Calculated properties

We ran PBEsol on a film, in (110) orientation, of Ga2Cs2As2O (thickness: approx. 8 Å, indexing: ordered cell) and found that its electron affinity is 1.83 eV.
When a two-dimensional structure of germanium phosphide (space group P-3m1, #164) (3 layers thick) is calculated with TASK, the electron affinity is 4.28 eV.
We ran HISS on a neutral Te-on-Bi antisite in a sheet of SiBiTe3 (30-atom cell) and found that its electron affinity is 4.06 eV.
We ran HSE06 on a (010)-oriented surface of NiMnSc2O6 (space group P21/c, #14) (slab thickness = 8.0 Å) (remark: not the ground state) and found that its electron affinity is 4.35 eV.
We ran PBEsol on a (101)-oriented surface of ordered Sn0.5Ge0.5Se2 (space group P-42c, #112) (slab thickness = 15.1 Å) and found that its electron affinity is 4.88 eV.
When a (11-20)-oriented surface of cadmium sulphide (space group R3m, #160) (slab thickness = 4.1 Å) is calculated with HSE06, the electron affinity is 3.47 eV. Experiment gives CdS (P63mc) an electron affinity of 4.8 eV (single crystal, photoemission).
We ran HSE06 on a (100)-oriented surface of Rb2GeClBr3 (space group Immm, #71) (slab thickness = 5.2 Å) and found that its electron affinity is 2.58 eV.
We ran sX-LDA on the (11-20) surface of NaLaSe2 (space group R-3m) (13.0 Å film) and found that its electron affinity is 2.82 eV.